DFT results

formula, symmetry, system, method, remark, result, experimental value
SnHfS4, -, "2D sheet, using the SnPtS4 cell parameters", optB88-vdW, doubtful: the gap is so narrow that the bands may be inverted, hole conductivity effective mass (directional harmonic mean) 0.317 mₑ, -
Ge4SSeTe2, Pm, -, TASK, doubtful: the gap is so narrow that the bands may be inverted, hole conductivity effective mass (directional harmonic mean) 0.062 mₑ, -
Ba2LaVO6, C2/m, -, WC, -, hole conductivity effective mass (directional harmonic mean) 1.718 mₑ, -
wurtzite gallium phosphide, P6_3mc, -, r²SCAN, -, hole conductivity effective mass (directional harmonic mean) 0.275 mₑ; modulus of rigidity (Hill average) 55.32 GPa; Hill Young's modulus E_H 137.8 GPa; elastic constant C11 170.9 GPa; elastic constant C12 57.85 GPa, "GaP (F-43m): shear modulus = 55.3 GPa (isotropic average of measured elastic constants), Young's modulus = 140 GPa; GaP (cubic, F-43m): hole mass = 0.6 m_e"
Bi4Te3Se3, -, "sheet, +1.5% biaxial strain in its plane", RPBE, -, hole conductivity effective mass (directional harmonic mean) 1.107 mₑ, -
Sr2TiSnO6, P4/m, "(110)-plane biaxial strain: -2.25%, cell clamped out of plane", rev-vdW-DF2, -, hole conductivity effective mass (directional harmonic mean) 1.112 mₑ, -
Sc2GaN3, P-3m1, -, r²SCAN, -, hole conductivity effective mass (directional harmonic mean) 0.727 mₑ, -
NaAgH2O2, P2_12_12, "+3% strain along the [100] axis, no transverse cell relaxation", PBE, "doubtful: the k-points may have missed a band edge, or a crossing of bands", hole conductivity effective mass (directional harmonic mean) 1.656 mₑ, -
germanium selenide, -, "2D sheet, uniaxial Δa/a_0 = +0.75%, with a the shortest lattice vector", revTPSS, -, hole conductivity effective mass (directional harmonic mean) 0.114 mₑ, -
MgCdZnTe3, P3m1, -, PBE+D3, -, hole conductivity effective mass (directional harmonic mean) 0.238 mₑ, -
CuAu-ordered Ga0.5Al0.5As, P-4m2, "+3% strain along the [100] axis, no transverse cell relaxation", r2SCAN+D4, -, hole conductivity effective mass (directional harmonic mean) 0.189 mₑ; strain energy 8.844 meV atom⁻¹; applied uniaxial stress (σ > 0 for tension) 4.078 GPa, -
HFeO2, P-1, at 4 GPa, LDA, -, hole conductivity effective mass (directional harmonic mean) 1.327 mₑ; largest atomic spin magnetic moment 3.808 μB, "HFeO2 (α (goethite), Pnma) at ambient pressure: ordered moment = 4 μB (for Fe)"
Ge2Sc2Te5, P-3m1, -, rVV10, -, hole conductivity effective mass (directional harmonic mean) 0.797 mₑ, -
lithium zinc antimonide, P6_3mc, -1.2% [010] uniaxial strain, LDA, -, hole conductivity effective mass (directional harmonic mean) 0.212 mₑ; strain energy 0.804 meV atom⁻¹; applied uniaxial stress (σ > 0 for tension) -1.031 GPa, -
Sr2CaHf2O7, I4mm, at 3 GPa, r²SCAN, -, hole conductivity effective mass (directional harmonic mean) 1.383 mₑ, -
SrCaZr2O6, Imm2, -, LDA+U, doubtful, hole conductivity effective mass (directional harmonic mean) 2.215 mₑ, -